{"formula": "La2Ir2Ni", "sg": "Immm", "case": "+1.5% biaxial strain in the (001) plane", "xc": "PET-OMat-S (machine-learned potential)", "strain-induced change in total energy [meV per atom]": 5.740, "mean in-plane stress σ∥ (positive = tensile) [GPa]": 2.786}
{"formula": "RuNiAgAl2", "sg": "I4mm", "xc": "PBEsol", "remark": "without LO-TO splitting", "highest Γ-point phonon frequency [1/cm]": 335}
{"formula": "InGaZnO4", "sg": "R3m", "case": "+1.5% uniaxial strain along [1-100], other dimensions held", "measured": "unstrained InGaZnO4 (R-3m): band gap = 3.5 eV (single crystal)", "xc": "DD-r²SCANH+SOC", "calculated E_gap [eV]": 3.92}
{"formula": "ScAcTeO₆", "sg": "P312, trigonal", "case": "uniaxially strained by -1% along [0001]", "xc": "r²SCANh", "calculated E_gap [eV]": 4.63}
{"formula": "Ge (germanium)", "sg": "Cmcm, orthorhombic", "xc": "GW (G0W0@r²SCAN)", "calculated lowest direct band-gap energy E_dir [eV]": 0.823}
{"formula": "Lu₃YSb₂Se₂", "sg": "Cm, monoclinic", "case": "lattice parameters set to YLu₃Sb₂Te₂ values", "xc": "PBEsol", "softest optical mode frequency at q = 0 (negative if unstable) [1/cm]": 53.07}
{"formula": "NaBrCl₂", "sg": "R3̄m, rhombohedral", "xc": "LDA", "mh* (harmonic average over directions) [m_e]": 1.380}
{"formula": "coesite (silicon(IV) oxide)", "sg": "C2/c, monoclinic", "case": "(010)-plane biaxial strain: +1%", "measured": "unstrained SiO2 (amorphous): electronic permittivity = 2.13 (293 K, square of refractive index); unstrained SiO2 (coesite, monoclinic, C2/c): refractive index = 1.599 (at 589 nm)", "xc": "r2SCAN", "softest optical mode frequency at q = 0 (negative if unstable) [1/cm]": 74.33, "⟨ε∞⟩": 2.527, "long-wavelength index of refraction (isotropic average)": 1.590}
{"formula": "YCu₄Ga₂ intermetallic", "sg": "I4/mmm, tetragonal", "xc": "PBEsol", "ΔEf [eV per atom]": -0.29}
{"formula": "Cu3PS4", "sg": "P-43m", "measured": "Cu3PS4 (Pmn21): highest zone-centre phonon = 539 cm⁻¹ (298 K, A' mode, IR and Raman)", "xc": "r2SCAN", "remark": "without LO-TO splitting", "highest Γ-point phonon frequency [1/cm]": 435}
{"formula": "ordered MnAl₁.₅In₀.₅", "sg": "Fmmm, orthorhombic", "xc": "PBEsol", "calculated E_gap [eV]": 0.00}
{"formula": "D022 TaPt3", "sg": "I4/mmm", "measured": "TaPt3 (Pmmn): volume = 15.39 Å³/atom (diffraction)", "xc": "PET-MAD-S 1.6 (machine-learned potential)", "volume [Å3/atom]": 15.6}